When Co at the Cu position in β-BaCu₄S₃ (site (0, 0.5, 0.13), multiplicity 8, Wyckoff letter f) is calculated with r²SCAN with HSE06 band edges (remark: The perfect crystal gains by a distortion that a defect or a carrier set off in another calculation, so it is probably unstable at 0 K, and these numbers are for the undistorted form), the unpaired electron count at charge +1 is 3 and the unpaired electron count at charge 0 is 2. We ran r2SCAN on the Ca-Li pair (Ca_{Ga}–Li_{Ga}) in monoclinic Ga₂O₃ and found that its E(d = 4.47 Å) − E(nearest pair) for q = -3 (lowest found) is -0.09 eV. When Zn₂Sn₂AsP₃ (C2) is calculated with r²SCAN with HSE06 band edges, the p-type pinning level above the valence band edge is -0.06 eV and the EC − EF at the n-type dopability limit is 0.11 eV. When Cl at the O position in defect spinel Zn₂Ti₃O₈ (24e Wyckoff site, (x, y, z) = (0.11, 0.14, 0.39)) is calculated with r²SCAN with HSE06 band edges (remark: further charges may be stable), the unpaired electron count at charge +1 is 0.00 and the unpaired electron count at charge 0 is 1. When Mg at the Ga position in indium gallium phosphide In₇GaP₈ (F4̄3m) (in the growth limit that most favours this defect) is calculated with r²SCAN+rVV10 with HSE06 band edges, the ΔHf (EF = E_VBM + Eg/2) is 0.15 eV. When a vacant As site in K₂GeAs₂ (Ibam) is calculated with HSE06, the charge-state transition level (+/0) referenced to the VBM is 0.65 eV, the charge-state transition level (+/0) under the CBM is 0.92 eV, the charge-state transition level (0/-) referenced to the VBM is 0.90 eV and the charge-state transition level (0/-) under the CBM is 0.67 eV. We ran r²SCAN with HSE06 band edges on P on S's site in Li3BS3 (Pnma) (site 4c at 0.3 0.25 0.16) and found that its ZPL energy for hole capture by the -1 charge state is 2.13 eV, its relaxation energy for hole capture in charge state -1 is 0.77 eV, its average phonon energy ⟨ħω⟩ for hole trapping at a defect of charge -1 is 43 meV, its Huang–Rhys factor (lower bound) for hole capture in the -1 charge state is 17.9, its classical barrier height Eb for nonradiative h⁺ capture at q = -1 is 0.60 eV and its peak photon energy emitted if hole capture by the -1 charge state is radiative is 1.36 eV. We ran r²SCAN+rVV10 on the (132) face of cadmium beryllium telluride Cd₄BeTe₅ (I4̄) (Te-terminated, with Cd₄BeTe₃ beneath, from the bulk band edges) and found that its EA is 3.93 eV. We ran r²SCAN+rVV10 on the (011) face of MnPS₃ (C2/m) (terminated by a half-occupied layer of S, with a half-occupied layer of S, MnP, a half-occupied layer of S and 2 S beneath, from the bulk band edges) and found that its EA is 4.01 eV. When the (011) face of barium tin oxide Ba₃SnO (Imma) (terminated by a half-occupied layer of O, with Ba beneath) is calculated with r²SCAN+rVV10, the displacement of surface oxygen atoms away from the middle of the slab is -0.58 Å. When NaVO₂(IO₃)₂·H₂O (P2₁) is calculated with r²SCAN+rVV10, the volume is 12.8 Å^3/atom. Experimentally, it has a volume of 13.60 Å³/atom (293 K, diffraction). We ran r2SCAN on the (101̄0) face of Hf₂Ta₂Al₃ intermetallic (P6/mmm) (terminated by a half-occupied layer of Hf, with 2 Al beneath) and found that its workfunction is 4.06 eV. When the Si-vacancy pair (Si_{Hf}–Va_{Hf}) in hafnon (HfSiO₄) is calculated with PBE0 (remark: the host may rearrange around Si_Hf–v_Hf(+2); the host may rearrange around v_Hf(+2)), the binding energy for (Si_{Hf}-Va_{Hf})²⁺ from Si_{Hf}⁰ + Va_{Hf}²⁺ (> 0 is attractive) is 1.90 eV. When a neutral vacant P site in yttrium platinum phosphide YPtP (P6̄m2) (P-rich regime) is calculated with r2SCAN, the unrelaxed defect formation energy is 3.61 eV and the total moment difference (final − initial) is 0.0 μ_B. When a random solid solution of MoₓW₁₋ₓSe₂ (x = 0.629) (R3m) is calculated with HSE06, the computed Eg^SOC is 1.38 eV, the computed direct band gap is 1.92 eV, the computed band gap bowing parameter is 0.06 eV and the optical bowing coefficient including spin–orbit interaction is 0.00 eV. When the (001) face of Ca₂Cu₅Al₅ intermetallic (Pmmm) (CaAl-terminated, with Cu beneath) is calculated with r2SCAN, the workfunction is 3.47 eV.